{"compound": "CaLa2Ga4As4O2", "space_group": "#164", "method": "HSE06", "total magnetic moment per atom [μ_B/atom]": 0.00}
{"compound": "ZnTaNbO6", "space_group": "#1", "method": "r2SCAN", "B_0 [GPa]": 90}
{"compound": "Cs2Ni2W3O12", "space_group": "P213", "system": "temperature: 300", "method": "r2SCAN+U", "remark": "without scattering by spins", "r2SCAN+U Boltzmann-transport lattice thermal conductivity κ_l along the highest-κ direction at 300 K [W/(m K)]": 0.78, "r2SCAN+U BTE mean phonon thermal conductivity at 300 K neglecting phonon-isotope scattering [W/(m K)]": 0.78, "BTE-calculated LTC along the a axis at 300 K using r2SCAN+U [W/(m K)]": 0.78, "r2SCAN+U phonon thermal conductivity in the b direction at 300 K from the Boltzmann transport equation [W/(m K)]": 0.78, "κ_L along c at 300 K (r2SCAN+U, phonon BTE) [W/(m K)]": 0.78}
{"compound": "NbW2", "space_group": "I4/mmm", "method": "r2SCAN", "density [g/cm³]": 15.44, "signed distance to the hull of all other phases (positive above) [meV/atom]": 1, "cohesive energy of the solid [eV per atom]": 7.52, "total DOS at the Fermi energy [per eV per atom]": 0.36}
{"compound": "LiVF6", "space_group": "#148", "method": "r2SCAN", "calculated VBM–CBM gap [eV]": 3.62}
{"compound": "CaNb2CN2", "space_group": "#166", "method": "r2SCAN", "cell volume per atom [Å³ per atom]": 11.8}
{"compound": "In2Pb", "space_group": "#164", "method": "PBEsol", "cell volume per atom [Å³ per atom]": 27.3}
{"compound": "NiS2O6F2", "space_group": "P-3", "method": "r2SCAN+U+rVV10", "elastic shear modulus [GPa]": 22, "Young's modulus of elasticity [GPa]": 51}
{"compound": "Hf2C", "space_group": "#166", "method": "r2SCAN", "density [g/cm³]": 12.51, "signed distance to the hull of all other phases (positive above) [meV/atom]": 37, "cohesive energy of the solid [eV per atom]": 7.57, "total DOS at the Fermi energy [per eV per atom]": 0.65}
{"compound": "MgCu6Zn5", "space_group": "#164", "method": "r2SCAN", "enthalpy of formation [eV per atom]": -0.10}
{"compound": "NiB4O7", "space_group": "#40", "method": "r2SCAN+U", "density [g/cm³]": 3.89, "signed distance to the hull of all other phases (positive above) [meV/atom]": 12}
{"compound": "Pb4Se3S", "space_group": "#221", "method": "r2SCAN+rVV10", "total magnetic moment per atom [μ_B/atom]": 0.00}
{"compound": "Ga2GeSe", "space_group": "P-4m2", "method": "HSE06", "cell volume per atom [Å³ per atom]": 24.1}
{"compound": "NaSc2Se3", "space_group": "#164", "method": "r2SCAN", "elastic shear modulus [GPa]": 37, "Young's modulus of elasticity [GPa]": 91}
{"compound": "CuCrS2", "space_group": "P21/m", "method": "r2SCAN+rVV10", "elastic shear modulus [GPa]": 43, "Young's modulus of elasticity [GPa]": 108}
{"compound": "RhSiSe", "space_group": "#61", "method": "r2SCAN+rVV10 with the gap of HSE06, with independent particles", "film extinction coefficient at 365 nm": 1.68, "film refractive index at 365 nm": 4.25}
{"compound": "BaSr2Nb4O8Te", "space_group": "P21/m", "method": "PBEsol", "density [g/cm³]": 6.20, "signed distance to the hull of all other phases (positive above) [meV/atom]": 43}
{"compound": "Hf2O (110)", "space_group": "#58", "method": "r2SCAN", "surface energy per unit area [J m⁻²]": 1.99}
{"compound": "CsCl3", "space_group": "#62", "method": "HSE06+D3", "cell volume per atom [Å³ per atom]": 33.0}
{"compound": "thorium(IV) phosphide", "space_group": "#220", "method": "r2SCAN", "calculated VBM–CBM gap [eV]": 0.53, "measured": "band gap = 0.44 eV (experimental value quoted from Schoenes et al.)"}
{"compound": "CaMnSi2O6", "space_group": "#15", "method": "r2SCAN+U", "remark": "without LO-TO splitting", "highest-frequency Γ mode without LO–TO splitting [cm-1]": 1056}
{"compound": "Ba4Zr3TiO12", "space_group": "#123", "method": "r2SCAN", "enthalpy of formation [eV per atom]": -3.54}
{"compound": "Mn2O3", "space_group": "R-3", "system": "u: 4.0, double counting: following, bands: pbesol, kelvin: 600, wavelength: 633", "method": "PBEsol+DMFT at 600 K with U = 4 eV and no U on the anions", "energy gap of the paramagnetic phase in the DMFT optical-response calculation [eV]": 1.5, "reflectivity at 633 nm (DMFT) [%]": 28, "α_DMFT(λ = 633 nm) [per μm]": 15.1, "photon energy at α = 5 × 10⁴ cm⁻¹ for an insulator in DMFT [eV]": 1.6, "solar absorptance α_s of the 200 nm insulating film (DMFT) [%]": 56, "measured": "Mn2O3 (ζ, perovskite, P-1): band gap = 0.45 eV (direct)"}
{"compound": "NaC6", "space_group": "Immm", "method": "r2SCAN", "total magnetic moment per atom [μ_B/atom]": 0.00}